First-principles data

When CuZn (Pm-3m) is measured, the volume is 12.77 Å³/atom (diffraction). When B2 CuZn is calculated with DFT-LDA, the volume is 12 Å³/atom. When Heusler HfCu2Al is calculated with DFT-LDA, the volume is 14 Å³/atom. We ran GGA-PBEsol on GaAlP2 [P-4m2] (remark: without LO-TO splitting) and found that its highest zone-center phonon frequency is 434 cm-1. We ran GGA-PBEsol on ordered Mg0.5Zn0.5O [R3m] and found that its density is 4.259 g/cm³, its mean distance to the nearest neighbour is 1.970 Å, its lattice constant a is 3.234 Å, its lattice constant c is 15.71 Å and its mean distance from the O site to its 4 nearest neighbours is 1.975 Å. In the lab, ZnWO4 (P2/c) shows a volume of 11.03 Å³/atom (diffraction). When zinc tungstate (ZnWO4) [P2/c] is calculated with GGA-PBEsol, the volume is 11 Å³/atom. When Ag2ZnGe [F-43m] is calculated with GGA-PBEsol, the formation energy is 0.1 eV/atom. Measurements on Rb (Im-3m) at ambient pressure find a C11 of 2.96 GPa (single crystal, 298 K). Measurements on Rb (bcc, Im-3m) at ambient pressure find a C12 of 2.5 GPa (298 K). Measurements on Rb (cubic, Im-3m) at ambient pressure find a C44 of 1.71 GPa (single crystal, 170 K). We ran GGA-PBEsol on bcc rubidium (under 6 GPa) and found that its density of states within about 0.2 eV of the Fermi level is 0.928 states/eV per atom, its mean Fermi velocity is 5.504 10⁵ m/s, its elastic constant C11 is 20.02 GPa, its elastic constant C12 is 18.43 GPa and its elastic constant C44 is 6.40 GPa. We ran r2SCAN meta-GGA on ordered Sc0.5Ga0.5N [P3m1] and found that its mean electron effective mass is 0.22 m_e. When L12 LaPd3 [Pm-3m] (biaxial ε_∥ = -3.6%, (001) plane) is calculated with GGA-PBEsol, the lowest optical phonon at the zone centre (negative if imaginary) is 93.82 cm⁻¹, the resistivity from phonons at 300 K (in the basal plane) is 7.242 μΩ cm, the resistivity from phonons at 300 K (along c) is 8.079 μΩ cm, the electron-phonon coupling constant λ is 0.137 and the electrons' mean free path at 300 K is 25.67 nm. Experimentally, PbTe (Fm-3m) has a volume of 33.36 Å³/atom (120 K, diffraction). When rock-salt PbTe [Fm-3m] is calculated with r2SCAN meta-GGA, the volume is 35 Å³/atom. Experimentally, HgS (phase not stated) has a formation enthalpy of -58.2 kJ/mol (298 K). We ran GGA-PBEsol on wurtzite mercury sulfide and found that its formation energy is -0.2 eV/atom. When ordered Hf0.25Zr0.75N [Pm-3m] is calculated with GGA-PBEsol, the bulk modulus is 276 GPa. When AlBN2 [R3m] (-1% uniaxial strain parallel to [0001]) is calculated with GGA-PBEsol, the mean transverse strain is 0.172 %. When cubic perovskite NaCaF3 is calculated with MS2, the volume is 17 Å³/atom. When B3 beryllium telluride (under 1.5 GPa) is calculated with DFT-LDA, the volume is 21 Å³/atom. Experimentally, unstrained ZnS (sphalerite, F-43m) has a band gap of 3.6 eV (at Γ). When zinc blende ZnS [F-43m] (biaxial ε_∥ = +1.5%, (001) plane) is calculated with GGA-PBEsol, the theoretical smallest direct gap is 1.970 eV. When CdSe (F-43m) is measured, the density is 5.66 g/cm³ (zinc blende) and a = 6.05 Å (β (cubic)). When zinc-blende CdSe [F-43m] is calculated with GGA-PBEsol, the density is 5.628 g/cm³, the mean distance to the nearest neighbour is 2.637 Å, the lattice constant a is 6.090 Å and the mean distance from the Cd site to its 4 nearest neighbours is 2.637 Å. When ordered Hg0.5Zn0.5Se [R3m] is calculated with PET-OMAD-S (machine-learned potential), the elastic constant C44 is 18.00 GPa, the Poisson's ratio (Hill average) is 0.340, the longitudinal speed of sound in a polycrystal is 3.423 km/s, the transverse speed of sound in a polycrystal is 1.686 km/s and the elastic Debye temperature is 191.6 K. We ran optB88-vdW on antiperovskite Lu3InN and found that its formation energy is -1.1 eV/atom. When Nb2W2CN [P4mm] is calculated with PET-MAD-S 1.6 (machine-learned potential), the shear modulus (Hill average) is 137.1 GPa, the Young's modulus (Hill average) is 351.1 GPa, the elastic constant C11 is 404.5 GPa, the elastic constant C12 is 201.1 GPa, the elastic constant C13 is 175.9 GPa and the elastic constant C33 is 483.9 GPa. When fluorite-type PtGa2 [Fm-3m] (-1% biaxial strain in the (110) plane) is calculated with GGA-PBE (remark: doubtful), the energy relative to the unstrained cell is 1.998 meV/atom. We ran GGA-PBEsol on PbSn2 [Fm-3m] (at the lattice parameters of PtSn2) (remark: doubtful) and found that its density of states within about 0.2 eV of the Fermi level is 0.389 states/eV per atom. When RbO3Cl [R3m] is calculated with GW (G0W0@PBE), the theoretical band gap is 8.6 eV. When CsCl-type TaMo is calculated with r2SCAN meta-GGA, the formation energy is -0.2 eV/atom.